Simulation summary

We ran LAK on trigonal ordered ZnSe0.5Te0.5 [P3m1, No. 156] and found that its volume is 27 Å³/atom.

When Cr2Te3 [R-3] is calculated with MACE-MPA-0 (machine-learned potential), the volume is 26 Å³/atom. Experimentally, Cr2Te3 (P-31c) has a volume of 24.27 Å³/atom (diffraction).